First-principles data

CaAu2Si (Cmcm), (131) surface | r2SCAN meta-GGA | surface energy γ 0.79 J m⁻²
Mg₃MoO₆ (R3̄), carriers: electrons | HSE06 with spin-orbit coupling where it matters, at 300 K | electron density-of-states effective mass (HSE06) 7.54 m0
ruthenium tetracarbonyl (Ibam) | r2SCAN+rVV10 | volume per atom 15.0 Å³/atom; vs experiment: RuC4O4 (P21/c): volume 15.31 Å³/atom (100 K, diffraction)
HfIr3B4 (P63/m), (10-10) surface | the study of adsorption in HSE06+D4 (starting from r2SCAN's structures) | HSE06-D4 E_ad of H -0.94 eV | HSE06-D4 E_ad of S -3.39 eV | HSE06-D4 adsorption energy of H relative to that of S 2.45 eV
calcite-type scandium orthoborate | HSE06 hybrid DFT | magnetic moment per atom 0.00 Bohr magnetons per atom
HfRh3B (Pm-3m), (210) surface | r2SCAN meta-GGA | work function φ 4.10 eV
Heusler CuAuZn₂ (Fm3̄m), (211) facet | DFT (PBEsol) | work function φ 4.60 eV
Sr₄Nb₅O₁₅ (C2/m), point defect V_O×, O-rich limit | r2SCAN meta-GGA | ΔE_f 6.56 eV